According to PW91, L12 PtNi3 has a DOS within ~0.2 eV of E_F of 1.510 states/eV per atom, a near-E_F spin polarization of -68.52 % and a largest on-site spin moment of 0.696 μB.

At the r2SCAN level, beta-V2H [C2/m] shows a DOS within ~0.2 eV of E_F of 0.703 states/eV per atom and an average electron speed at the Fermi level of 3.487 10⁵ m/s.

According to TPSS, NbMoN [P3m1] has a DOS within ~0.2 eV of E_F of 0.657 states/eV per atom and an average electron speed at the Fermi level of 5.429 10⁵ m/s.

At the PBE level, rutile NbO2 [P42/mnm] shows a DOS within ~0.2 eV of E_F of 0.509 states/eV per atom.

According to rSCAN, MnP-type CoP has a DOS within ~0.2 eV of E_F of 0.478 states/eV per atom.

At the revPBE level, TaMo2WAs6 [Cm] shows a DOS within ~0.2 eV of E_F of 0.449 states/eV per atom.

At the rSCAN level, Pt4Ni2Ge2Si [Amm2] ((001) plane strained biaxially by -2%) shows a DOS within ~0.2 eV of E_F of 0.215 states/eV per atom.

According to LAK, HfNbC2 [R-3m] (lattice fixed to that of TaNbC2) has a DOS within ~0.2 eV of E_F of 0.229 states/eV per atom.

At the PBE level, WVSeTe3 [P3m1] shows a DOS within ~0.2 eV of E_F of 0.291 states/eV per atom, a near-E_F spin polarization of -44.14 % and a largest on-site spin moment of 0.827 μB.

According to LDA, AlVGeN [P-6m2] (1.5 GPa) (remark: doubtful) has a DOS within ~0.2 eV of E_F of 0.645 states/eV per atom.

At the r2SCAN level, TiW [Cmmm] (sheared by +1.2% between the [010] and [100] axes) shows a DOS within ~0.2 eV of E_F of 1.279 states/eV per atom and an average electron speed at the Fermi level of 4.248 10⁵ m/s.

At the LDA level, NiFe [C2/m] ((100) plane strained biaxially by -0.75%) shows a DOS within ~0.2 eV of E_F of 0.898 states/eV per atom, an average electron speed at the Fermi level of 2.927 10⁵ m/s, a near-E_F spin polarization of -61.39 % and a largest on-site spin moment of 2.610 μB. In experiments on unstrained Fe0.5Ni0.5 (alloy, Fm-3m), the ordered moment is 2.6 μB (for Fe, neutron diffraction and magnetometry).

According to PBE, Mo3C2P [R32] has a DOS within ~0.2 eV of E_F of 0.292 states/eV per atom.

At the PBEsol level, RuNbN2 [P3m1] shows a DOS within ~0.2 eV of E_F of 0.398 states/eV per atom and an average electron speed at the Fermi level of 5.270 10⁵ m/s.

At the PBEsol level, hcp Mg [P63/mmc] (initially HCP) shows a DOS within ~0.2 eV of E_F of 0.427 states/eV per atom, a Voigt–Reuss–Hill shear modulus of 20.30 GPa, a Hill-averaged Young's modulus of 51.68 GPa, an elastic stiffness c11 of 65.49 GPa, an elastic stiffness c12 of 26.44 GPa and an elastic stiffness c13 of 21.76 GPa. Experimentally, Mg (P63/mmc) has a shear modulus of 17.3 GPa (single crystal, Hill average of measured single-crystal constants), a Young's modulus of 44.8 GPa (298 K), a C11 of 59.3 GPa (at room temperature, on a single crystal), a C12 of 25 GPa (hcp, single crystal, 298 K) and a C13 of 21.7 GPa (hexagonal, single crystal, 293 K, ultrasonic).

At the LDA+U level, PtCoO2 [R-3m] (remark: doubtful) shows a DOS within ~0.2 eV of E_F of 0.123 states/eV per atom.